First-principles data

When Sb₃Al₂N₅ (I4̄m2) is calculated with LDA, the DOS near EF (about ±0.2 eV) is 0.245 states/eV per atom.

When NiB (Cmcm) (-4.5% uniaxial strain along [010]) is calculated with AM05, the DOS near EF (about ±0.2 eV) is 0.309 states/eV per atom, the average Fermi velocity is 4.335 10⁵ m/s, the strain energy per atom is 21.73 meV per atom and the axial stress under uniaxial loading (tensile positive) is -20.74 GPa.

We ran LDA on Zr6GaGe (P-6m2) (remark: doubtful) and found that its DOS near EF (about ±0.2 eV) is 0.643 states/eV per atom.

We ran HSE06 on Ba4MgAl (P4/mmm) and found that its DOS near EF (about ±0.2 eV) is 0.673 states/eV per atom, its VRH shear modulus G is 10.41 GPa, its Young's modulus E in the Hill approximation is 24.79 GPa, its elastic constant C11 is 29.90 GPa, its elastic constant C12 is 6.65 GPa and its elastic constant C13 is 7.57 GPa.

We ran r2SCAN on Ag₄Pt₂GaSi (P6̄m2) and found that its DOS near EF (about ±0.2 eV) is 0.425 states/eV per atom.

When WMoNiAl (F4̄3m) (on the lattice of TaMoNiAl) is calculated with LDA, the DOS near EF (about ±0.2 eV) is 0.844 states/eV per atom, the average Fermi velocity is 3.081 10⁵ m/s and the largest on-site spin moment is 0.000 Bohr magnetons.

We ran GW (G0W0@PBE) on PtSi (Pm3̄m) (on the lattice of RuSi) and found that its DOS near EF (about ±0.2 eV) is 0.259 states/eV per atom and its average Fermi velocity is 11.40 10⁵ m/s.

We ran r2SCAN on Ti₅Ir (Cmmm) and found that its DOS near EF (about ±0.2 eV) is 1.470 states/eV per atom.

We ran LDA on Hg2Pb2AsP2Sb (C2) and found that its DOS near EF (about ±0.2 eV) is 0.146 states/eV per atom.

We ran PBEsol on TiMoZn₄ (P4/mmm) and found that its DOS near EF (about ±0.2 eV) is 0.477 states/eV per atom, its VRH shear modulus G is 49.25 GPa, its Young's modulus E in the Hill approximation is 131.7 GPa, its elastic constant C11 is 228.6 GPa, its elastic constant C12 is 62.23 GPa and its elastic constant C13 is 121.0 GPa.

We ran HSE06 on Zr₂ZnN (Cmcm) and found that its DOS near EF (about ±0.2 eV) is 0.359 states/eV per atom.

We ran HSE06 on rhombohedral Ni₃C (+2.4% biaxial strain in the (0001) plane) and found that its DOS near EF (about ±0.2 eV) is 0.346 states/eV per atom, its strain energy per atom is 8.576 meV per atom and its mean in-plane stress (negative in compression) is 6.031 GPa.

When AuMgBi (P3m1) is calculated with v2-sregTM, the DOS near EF (about ±0.2 eV) is 0.379 states/eV per atom and the average Fermi velocity is 8.436 10⁵ m/s.

When VIr₃ (P6₃/mmc) is calculated with PBEsol (remark: doubtful), the DOS near EF (about ±0.2 eV) is 0.379 states/eV per atom.

We ran v2-sregTM on InGa₂AsSb₂ (P3m1) (-3.6% biaxial strain in the (0001) plane) and found that its DOS near EF (about ±0.2 eV) is 0.085 states/eV per atom.

We ran PBEsol+SOC on full-Heusler Co₂FeAl (-2.4% uniaxial strain along [001]) and found that its DOS near EF (about ±0.2 eV) is 0.317 states/eV per atom, its largest on-site spin moment is 2.692 Bohr magnetons and its magnitude of the largest atomic orbital magnetic moment is 0.051 Bohr magnetons. In the lab, CoFe0.5Al0.5 (Pm-3m) shows an ordered moment of 2.68 μB (film, 10 nm, for Fe, 300 K, XMCD sum rules).

When ordered WGe₀.₅Si₁.₅ (Amm2) is calculated with PBEsol, the DOS near EF (about ±0.2 eV) is 0.114 states/eV per atom, the intraband plasma frequency ωp (isotropic average) is 2.745 eV and the ⟨ρλ⟩ (orientational average) is 45.10 10⁻¹⁶ Ω m².

We ran WC on MoSi2-type Ti2Pd (I4/mmm) (-0.75% biaxial strain in the (110) plane) and found that its DOS near EF (about ±0.2 eV) is 0.629 states/eV per atom and its average Fermi velocity is 4.112 10⁵ m/s.

We ran SCAN on Ni₂AuIn₂ (P3m1) and found that its DOS near EF (about ±0.2 eV) is 0.501 states/eV per atom.

We ran PBEsol on ordered LaYP₀.₅Sb₀.₅Bi (P2/m) (+2.4% biaxial strain in the (100) plane) and found that its DOS near EF (about ±0.2 eV) is 0.186 states/eV per atom, its strain energy per atom is 9.083 meV per atom and its mean in-plane stress (negative in compression) is 1.967 GPa.

We ran AM05 on Cr₂InB₂ (Cmmm) (+3% uniaxial strain along [010]) and found that its DOS near EF (about ±0.2 eV) is 0.719 states/eV per atom.

When TaPd₂ (I4/mmm) is calculated with LDA, the DOS near EF (about ±0.2 eV) is 0.531 states/eV per atom and the average Fermi velocity is 3.992 10⁵ m/s.

We ran r2SCAN on Hf3Fe2Ni (P4/mmm) and found that its DOS near EF (about ±0.2 eV) is 0.746 states/eV per atom.

We ran r2SCAN+rVV10 on MgNb2Ru3 (P4/mmm) (remark: doubtful: the average over energy may be far from the value at the Fermi level itself, and can even change the other way) and found that its DOS near EF (about ±0.2 eV) is 0.379 states/eV per atom.